Simulation summary

Q: What does MACE-MPA-0 (machine-learned potential) give for ScAl2GaO6 (R3, rhombohedral)?
A: The Voigt–Reuss–Hill shear modulus is 97.98 GPa, the Young's modulus (Voigt–Reuss–Hill average) is 252.3 GPa, the second-order elastic constant C11 is 367.0 GPa, the second-order elastic constant C12 is 158.5 GPa, the second-order elastic constant C13 is 110.1 GPa and the second-order elastic constant C33 is 306.3 GPa.

In experiments on unstrained CsPbCl3 (Pm-3m), the C44 is 5.04 GPa (by ultrasound). In experiments on unstrained CsPbCl3 (cubic perovskite, Pm-3m), the shear modulus is 5.67 GPa (323 K, Hill average of single-crystal constants, pulse ultrasonic elastic constants) and the Poisson's ratio is 0.373 (323 K, Hill average of single-crystal constants, pulse ultrasonic elastic constants).
Task: estimate the PET-OMat-S (machine-learned potential) result for CsPbCl3 (cesium lead chloride) (Pm-3m, cubic) (on the lattice of CsHgCl3).
Answer: Voigt–Reuss–Hill shear modulus 12.73 GPa, Young's modulus (Voigt–Reuss–Hill average) 35.04 GPa, second-order elastic constant C11 103.8 GPa, second-order elastic constant C12 18.92 GPa, second-order elastic constant C44 3.90 GPa and polycrystalline Poisson's ratio ν (Hill average) 0.376

Q: What does PET-MAD-S 1.6 (machine-learned potential) give for TiSiC2 (P63mc)?
A: The Voigt–Reuss–Hill shear modulus is 93.25 GPa, the Young's modulus (Voigt–Reuss–Hill average) is 239.1 GPa, the second-order elastic constant C11 is 339.7 GPa, the second-order elastic constant C12 is 111.9 GPa, the second-order elastic constant C13 is 119.3 GPa and the second-order elastic constant C33 is 271.9 GPa.

Q: What does MACE-MPA-0 (machine-learned potential) give for SiGe (P63/mmc)?
A: The Voigt–Reuss–Hill shear modulus is 21.51 GPa, the Young's modulus (Voigt–Reuss–Hill average) is 59.00 GPa and the energy relative to the Imm2 phase is 335.3 meV/atom.

Task: estimate the MACE-MPA-0 (machine-learned potential) result for VFe2Al (Fm-3m, cubic).
Answer: Voigt–Reuss–Hill shear modulus 129.1 GPa, Young's modulus (Voigt–Reuss–Hill average) 324.0 GPa, second-order elastic constant C11 363.2 GPa, second-order elastic constant C12 148.6 GPa, second-order elastic constant C44 146.1 GPa and polycrystalline Poisson's ratio ν (Hill average) 0.255

Q: What does PET-OMat-S (machine-learned potential) give for MgCu2-type Ni2Y?
A: The Voigt–Reuss–Hill shear modulus is 46.95 GPa, the Young's modulus (Voigt–Reuss–Hill average) is 124.2 GPa, the second-order elastic constant C11 is 165.1 GPa, the second-order elastic constant C12 is 92.54 GPa, the second-order elastic constant C44 is 55.81 GPa and the polycrystalline Poisson's ratio ν (Hill average) is 0.323.

Task: estimate the DFT (PBE) result for TlGaPAs (R3m, rhombohedral).
Answer: Voigt–Reuss–Hill shear modulus 30.26 GPa, Young's modulus (Voigt–Reuss–Hill average) 76.05 GPa, second-order elastic constant C11 96.04 GPa, second-order elastic constant C12 31.65 GPa, second-order elastic constant C13 25.80 GPa and second-order elastic constant C33 110.0 GPa

Q: What does DFT (PBE) give for cubic lead hafnate (Pm-3m, cubic)?
A: The Voigt–Reuss–Hill shear modulus is 86.06 GPa, the Young's modulus (Voigt–Reuss–Hill average) is 220.1 GPa, the second-order elastic constant C11 is 324.4 GPa, the second-order elastic constant C12 is 86.46 GPa and the second-order elastic constant C44 is 69.13 GPa.